Computed values

double perovskite Ba2NiMoO6 [Fm-3m]
functional: DFT-r2SCAN
maximum local magnetic moment: 1.66 μ_B
magnetisation μ_0M: 0.00 T
magnetic energy difference ΔE = E_other − E_FM (lowest-energy other order): -27 meV per magnetic atom
experiment: ordered moment 2.04 μB (for Ni, by neutron diffraction, on a powder)